We ran r2SCANh on strontium titanate (C2/m, no. 12) and found that its calculated band gap is 3.03 eV. Experiment gives SrTiO3 (Pm-3m) a band gap of 3.2 eV (powder, photoelectrochemical photocurrent spectrum). When the yttrium tantalum nitride Y5Ta2N5 (I4/mmm, no. 139) is calculated with r2SCAN, the calculated band gap is 0.00 eV. We ran HSE06 on ZnGa3As3Te (R3m) and found that its calculated band gap is 1.15 eV. We ran HSE06 on ordered In2Se2.5S0.5 (C2/m, no. 12) and found that its calculated band gap is 0.30 eV. We ran HSE06 on Cd31MoTe24Se8 (Cmm2) and found that its calculated band gap is 0.61 eV. We ran r2SCAN on Ti2Ge3As (Cmcm) and found that its calculated band gap is 0.00 eV. We ran r2SCAN+rVV10 on Zn4Se3Cl2 (Pmn21, no. 31) and found that its calculated band gap is 2.12 eV. We ran HSE06 on the zirconium tin oxide ZrSn2O6 (Pnnm, no. 58) and found that its calculated band gap is 3.68 eV. We ran HSE06 on the magnesium gold iodide MgAu2I4 (P2/m, no. 10) and found that its calculated band gap is 3.37 eV. When TcIn15Al16Sb31Te (Cm, no. 8) is calculated with HSE06, the calculated band gap is 0.88 eV. When Lu2Ti2O5Se2 (Cmmm, no. 65) is calculated with r2SCAN, the calculated band gap is 0.65 eV. When YAl(BO3)2 (R-3) is calculated with HSE06, the calculated band gap is 7.42 eV.